Simulation summary

Formula  Space group  Case  Theory  Remark  Result  observed
Ga3InN4  Pmm2, orthorhombic  -  PBEsol on HSE06 bands with spin–orbit coupling  -  electron mobility at 300 K (mean over directions) 2123 cm²/(V s)  -
wurtzite boron monophosphide  -  (0001)-plane biaxial strain: -3%  PBEsol on HSE06 bands with spin–orbit coupling  doubtful  electron mobility at 300 K (mean over directions) 3602 cm²/(V s); electron mobility at 300 K (in the strained plane, on average) 2942 cm²/(V s); electron mobility at 300 K (normal to the strained plane) 4922 cm²/(V s); hole mobility at 300 K (mean over directions) 2002 cm²/(V s); hole mobility at 300 K (in the strained plane, on average) 2214 cm²/(V s)  unstrained BP (sphalerite, F-43m): hole mobility 70 cm²/(V s) (300 K, low-temperature form); unstrained BP (zincblende, F-43m): electron mobility 120 cm²/(V s)
AlGa2NP2  I-4m2, tetragonal  (001)-plane biaxial strain: -1.2%  PBEsol on HSE06 bands with spin–orbit coupling  -  electron mobility at 300 K (mean over directions) 923.0 cm²/(V s); electron mobility at 300 K (in the strained plane, on average) 871.6 cm²/(V s); electron mobility at 300 K (normal to the strained plane) 1026 cm²/(V s); hole mobility at 300 K (mean over directions) 133.3 cm²/(V s); hole mobility at 300 K (in the strained plane, on average) 152.8 cm²/(V s); hole mobility at 300 K (normal to the strained plane) 94.28 cm²/(V s)  -
ZnMgS2  R3m, rhombohedral  -  PBEsol on HSE06 bands with spin–orbit coupling  -  electron mobility at 300 K (mean over directions) 316.9 cm²/(V s); electron mobility at 300 K (in the basal plane) 329.4 cm²/(V s); electron mobility at 300 K (along c) 291.9 cm²/(V s); hole mobility at 300 K (mean over directions) 21.03 cm²/(V s); hole mobility at 300 K (in the basal plane) 27.16 cm²/(V s); hole mobility at 300 K (along c) 8.757 cm²/(V s)  -
silicon monophosphide  P-3m1, trigonal  -  PBEsol on HSE06 bands with spin–orbit coupling  -  electron mobility at 300 K (mean over directions) 185.4 cm²/(V s); electron mobility at 300 K (in the basal plane) 162.5 cm²/(V s); electron mobility at 300 K (along c) 231.2 cm²/(V s); hole mobility at 300 K (mean over directions) 336.0 cm²/(V s); hole mobility at 300 K (in the basal plane) 178.0 cm²/(V s); hole mobility at 300 K (along c) 652.2 cm²/(V s)  -
cinnabar (HgS)  P3221  -  PBEsol on HSE06 bands with spin–orbit coupling  -  electron mobility at 300 K (mean over directions) 47.08 cm²/(V s); electron mobility at 300 K (in the basal plane) 39.17 cm²/(V s); electron mobility at 300 K (along c) 62.91 cm²/(V s); electron mobility at 300 K (in the strained plane, on average) 39.17 cm²/(V s); electron mobility at 300 K (normal to the strained plane) 62.91 cm²/(V s)  electron mobility 45 cm²/(V s) (trigonal, 300 K, Hall mobility), electron mobility 10 cm²/(V s) (cinnabar, single crystal, in the basal plane), electron mobility 30 cm²/(V s) (cinnabar, single crystal, along c, 300 K, natural crystal, maximum value)
InScYN3  Imm2, orthorhombic  (001)-plane biaxial strain: -0.5%  PBEsol on HSE06 bands with spin–orbit coupling  -  electron mobility at 300 K (mean over directions) 233.3 cm²/(V s); electron mobility at 300 K (in the strained plane, on average) 164.6 cm²/(V s); electron mobility at 300 K (normal to the strained plane) 370.8 cm²/(V s); hole mobility at 300 K (mean over directions) 86.41 cm²/(V s); hole mobility at 300 K (in the strained plane, on average) 73.30 cm²/(V s); hole mobility at 300 K (normal to the strained plane) 112.6 cm²/(V s)  -
AlGa2InP4  P-42m, tetragonal  (001)-plane biaxial strain: +1%  PBEsol on HSE06 bands with spin–orbit coupling  -  electron mobility at 300 K (mean over directions) 400.9 cm²/(V s); electron mobility at 300 K (in the strained plane, on average) 478.5 cm²/(V s); electron mobility at 300 K (normal to the strained plane) 245.6 cm²/(V s); hole mobility at 300 K (mean over directions) 303.2 cm²/(V s); hole mobility at 300 K (in the strained plane, on average) 245.7 cm²/(V s); hole mobility at 300 K (normal to the strained plane) 418.2 cm²/(V s)  -
silver aluminum disulfide  R-3m, rhombohedral  -  PBEsol on HSE06 bands with spin–orbit coupling  -  electron mobility at 300 K (mean over directions) 214.6 cm²/(V s); electron mobility at 300 K (in the basal plane) 213.7 cm²/(V s); electron mobility at 300 K (along c) 216.5 cm²/(V s); hole mobility at 300 K (mean over directions) 34.75 cm²/(V s); hole mobility at 300 K (in the basal plane) 40.31 cm²/(V s); hole mobility at 300 K (along c) 23.64 cm²/(V s)  -
ZnHfN2  P3m1  -  PBEsol on HSE06 bands with spin–orbit coupling  -  electron mobility at 300 K (mean over directions) 27.01 cm²/(V s); electron mobility at 300 K (in the basal plane) 33.30 cm²/(V s); electron mobility at 300 K (along c) 14.45 cm²/(V s); hole mobility at 300 K (mean over directions) 126.2 cm²/(V s); hole mobility at 300 K (in the basal plane) 158.7 cm²/(V s); hole mobility at 300 K (along c) 61.24 cm²/(V s)  -
In2SeS  Cm, monoclinic  -  PBEsol on HSE06 bands with spin–orbit coupling  -  electron mobility at 300 K (mean over directions) 159.9 cm²/(V s); hole mobility at 300 K (mean over directions) 105.4 cm²/(V s)  -
AlPOS3  P1  -  PBEsol on HSE06 bands with spin–orbit coupling  -  electron mobility at 300 K (mean over directions) 14.95 cm²/(V s)  -
BTe  P-3m1, trigonal  -  PBEsol on HSE06 bands with spin–orbit coupling  -  electron mobility at 300 K (mean over directions) 117.0 cm²/(V s); electron mobility at 300 K (in the basal plane) 137.8 cm²/(V s); electron mobility at 300 K (along c) 75.53 cm²/(V s); hole mobility at 300 K (along c) 62.42 cm²/(V s)  -
SiGe  Pmma, orthorhombic  -  PBEsol on HSE06 bands with spin–orbit coupling  doubtful  electron mobility at 300 K (mean over directions) 637.6 cm²/(V s); hole mobility at 300 K (mean over directions) 2575 cm²/(V s)  -
stannous sulfide  Cmc2_1, orthorhombic  at 1 GPa  PBEsol on HSE06 bands with spin–orbit coupling  -  electron mobility at 300 K (mean over directions) 176.6 cm²/(V s); hole mobility at 300 K (mean over directions) 212.2 cm²/(V s)  SnS (Pnma): electron mobility 92 cm²/(V s) (single crystal, 1.7e+18 carriers per cm³, 298 K, n-type, S-deficient SnS1-x (Sn:S about 1:0.96)); SnS (Pnma) at ambient pressure: hole mobility 90 cm²/(V s) (295 K)
MgCdZnO3  P3m1  +0.75% uniaxial strain along [1-100]  PBEsol on HSE06 bands with spin–orbit coupling  -  electron mobility at 300 K (mean over directions) 205.9 cm²/(V s); electron mobility at 300 K (along the stress) 184.9 cm²/(V s); electron mobility at 300 K (across the stress, on average) 216.4 cm²/(V s)  -
SnNaN  P6_3mc, hexagonal  -  PBEsol on HSE06 bands with spin–orbit coupling  -  electron mobility at 300 K (mean over directions) 591.4 cm²/(V s); electron mobility at 300 K (along c) 553.1 cm²/(V s); hole mobility at 300 K (mean over directions) 58.49 cm²/(V s); hole mobility at 300 K (in the basal plane) 65.33 cm²/(V s); hole mobility at 300 K (along c) 44.81 cm²/(V s)  -
layered hexagonal MoMgN2  -  (10-10)-plane biaxial strain: -3%  PBEsol on HSE06 bands with spin–orbit coupling  -  electron mobility at 300 K (mean over directions) 222.0 cm²/(V s); electron mobility at 300 K (in the strained plane, on average) 182.1 cm²/(V s); electron mobility at 300 K (normal to the strained plane) 301.8 cm²/(V s); hole mobility at 300 K (mean over directions) 855.2 cm²/(V s); hole mobility at 300 K (in the strained plane, on average) 660.3 cm²/(V s); hole mobility at 300 K (normal to the strained plane) 1245 cm²/(V s)  -
zinc-blende beryllium selenide  -  (110)-plane biaxial strain: -0.8%  PBEsol on HSE06 bands with spin–orbit coupling  -  electron mobility at 300 K (mean over directions) 522.7 cm²/(V s); electron mobility at 300 K (in the strained plane, on average) 462.2 cm²/(V s); electron mobility at 300 K (normal to the strained plane) 643.7 cm²/(V s); hole mobility at 300 K (mean over directions) 289.5 cm²/(V s); hole mobility at 300 K (in the strained plane, on average) 347.6 cm²/(V s); hole mobility at 300 K (normal to the strained plane) 173.4 cm²/(V s)  -
CsKMg2P2  P4mm  -  PBEsol on HSE06 bands with spin–orbit coupling  -  electron mobility at 300 K (mean over directions) 204.2 cm²/(V s); electron mobility at 300 K (in the basal plane) 222.2 cm²/(V s); electron mobility at 300 K (along c) 168.1 cm²/(V s); hole mobility at 300 K (mean over directions) 15.42 cm²/(V s); hole mobility at 300 K (in the basal plane) 21.02 cm²/(V s); hole mobility at 300 K (along c) 4.225 cm²/(V s)  -
2H-tungsten(IV) selenide  -  (0001)-plane biaxial strain: +2.25%  PBEsol on HSE06 bands with spin–orbit coupling  -  electron mobility at 300 K (mean over directions) 317.9 cm²/(V s); electron mobility at 300 K (in the strained plane, on average) 476.6 cm²/(V s); electron mobility at 300 K (normal to the strained plane) 0.451 cm²/(V s); hole mobility at 300 K (mean over directions) 679.3 cm²/(V s); hole mobility at 300 K (in the strained plane, on average) 820.8 cm²/(V s); hole mobility at 300 K (normal to the strained plane) 396.1 cm²/(V s)  WSe2 (P63/mmc): hole mobility 80 cm²/(V s) (1e+16 carriers per cm³, 295 K, Hall mobility, Hall coefficient and conductivity); unstrained WSe2 (P63/mmc): electron mobility 100 cm²/(V s)
Mg3BeN2O  P4/mmm  -  PBEsol on HSE06 bands with spin–orbit coupling  -  electron mobility at 300 K (mean over directions) 361.3 cm²/(V s); electron mobility at 300 K (in the basal plane) 397.4 cm²/(V s); electron mobility at 300 K (along c) 289.0 cm²/(V s)  -
Al2BPAs2  P3m1, trigonal  (0001)-plane biaxial strain: -0.5%  PBEsol on HSE06 bands with spin–orbit coupling  -  electron mobility at 300 K (mean over directions) 717.3 cm²/(V s); electron mobility at 300 K (in the strained plane, on average) 966.6 cm²/(V s); electron mobility at 300 K (normal to the strained plane) 218.5 cm²/(V s); hole mobility at 300 K (mean over directions) 406.6 cm²/(V s); hole mobility at 300 K (in the strained plane, on average) 531.8 cm²/(V s); hole mobility at 300 K (normal to the strained plane) 156.0 cm²/(V s)  -
Mg2SSe  R-3m, rhombohedral  (0001)-plane biaxial strain: -3%  PBEsol on HSE06 bands with spin–orbit coupling  -  electron mobility at 300 K (mean over directions) 157.8 cm²/(V s); electron mobility at 300 K (in the strained plane, on average) 149.3 cm²/(V s); electron mobility at 300 K (normal to the strained plane) 174.7 cm²/(V s); hole mobility at 300 K (mean over directions) 46.80 cm²/(V s); hole mobility at 300 K (in the strained plane, on average) 66.91 cm²/(V s); hole mobility at 300 K (normal to the strained plane) 6.585 cm²/(V s)  -